Computed values

SnGeS2Se2, Ga substitutional on Ge in a sheet, doped with 25% gallium
functional: vdW-DF-cx
remark: doubtful
work function: 6.2 eV

CuSe2 (Pa-3), (001) surface, 9.1 Å film
functional: PBE
work function: 5.0 eV

HfZr2CN2 (Imm2), (010) surface, 4.6 Å film
functional: PBE
work function: 2.5 eV

TaC (tantalum carbide), (110)-oriented slab, thickness ≈ 9 Å
functional: PBEsol
work function: 4.1 eV

Ag (silver), (001)-oriented slab, ca. 12 Å thick, outermost silver exchanged for copper
functional: LDA
work function: 4.7 eV

ScSe, (110) film, about 12 Å thick, with Te for the outermost Se
functional: PBE
work function: 3.5 eV

Nb2Mo3(100) surface (C2/m), film 19.4 angstroms in thickness
functional: r2SCAN+rVV10
work function: 4.1 eV

SrAl4 (I4/mmm), (100) surface, 4.4 Å film
functional: PBE+D3
work function: 3.7 eV
experimental value: SrAl4 (body-centred tetragonal, I4/mmm): work function 3.05 eV (film, (001) face, UPS secondary electron cutoff)